DFT results

DFT-r2SCAN gives potassium lanthanum indium bromide (KLaIn$_2$Br$_6$) in R3 (with the lattice vectors of KYIn$_2$Br$_6$) a static permittivity of 11.8. PET-OMat-S (machine-learned potential) gives AsBeCs$_2$PRb$_2$ in R3m (+2.25% (0001) biaxial strain) an energy relative to the unstrained cell of 3.538 meV/atom and a mean in-plane stress, positive in tension of 0.590 GPa. HSEsol predicts that K2AuBr2Cl2 in Cmmm (remark: doubtful: a missing or small moment may come from starting with too little spin, or none) has a density of states within about 0.4 eV of the Fermi level of 0.295 states/eV per atom. optB86b-vdW predicts that intermetallic Sr$_2$Cu$_2$Zn in Immm (remark: doubtful: it includes the strain energy of another functional's geometry) has an energy of formation of -0.13 eV per atom. Stillinger-Weber (force field) gives CdSeTe$_4$Zn$_4$ in R3m (+2.4% (10$\bar{1}$0) biaxial strain) (remark: without LO-TO splitting) a top optical phonon of 296 cm⁻¹. DFT-HSE06 predicts that FrRb2TaO4 in I-42m has a volume of 24.4 Å³ per atom. DFT (LDA) predicts that AsLaO$_6$Pt in P312 has a calculated band gap of 2.53 eV. DFT-HSE06 gives intermetallic NiSn$_2$ in Pnnm (remark: doubtful: it relaxed to a cell whose proportions differ from the given one's by over 8%) a density of states within about 0.2 eV of the Fermi level of 0.316 states/eV per atom. DFT-r2SCAN gives rubidium oxide (RbO$_3$) in P2$_1$ a lowest optical phonon at the zone centre (negative if imaginary) of -95.10 cm⁻¹. rigid-ion Morse (force field) gives brookite TiO2 in Pbca a volume of 10.8 Å³ per atom. Experimentally, it has a volume of 10.72 Å³/atom (diffraction). DFT-r2SCAN predicts that Al$_6$AsP$_4$Sb in P3m1 has a hole mass (harmonic mean over directions) of 0.293 m_e. DFT-r2SCAN gives Ag2CdGeTe4 in I-42m (remark: without LO-TO splitting) a top optical phonon of 220 cm⁻¹. DFT-r2SCAN gives ordered Ge$_{2.5}$Si$_{0.5}$N$_4$ in F$\bar{4}$3m (+1.5% (111) biaxial strain) a lowest optical phonon at the zone centre (negative if imaginary) of 144.1 cm⁻¹, a mean lattice thermal conductivity at 300 K of 35.48 W/(m K), a lattice thermal conductivity across the c axis at 300 K of 34.64 W/(m K), a lattice thermal conductivity along the c axis at 300 K of 37.15 W/(m K) and a mean lattice thermal conductivity at 300 K with a single isotope of each element of 37.23 W/(m K). WC gives scandium rhodium boride (ScRh$_3$B$_2$) in P6/mmm a calculated band gap of 0.00 eV. PET-OMAD-S (machine-learned potential) gives Cu$_2$MgS$_4$Si in I$\bar{4}$2m a lowest optical phonon at the zone centre (negative if imaginary) of 85.68 cm⁻¹, a mean lattice thermal conductivity at 300 K of 4.966 W/(m K), a lattice thermal conductivity across the c axis at 300 K of 5.287 W/(m K), a lattice thermal conductivity along the c axis at 300 K of 4.323 W/(m K) and a mean lattice thermal conductivity at 300 K with a single isotope of each element of 5.004 W/(m K). DFT (LDA) predicts that InO$_2$SeZr$_4$ in P$\bar{6}$m2 has a volume of 16.0 Å³ per atom.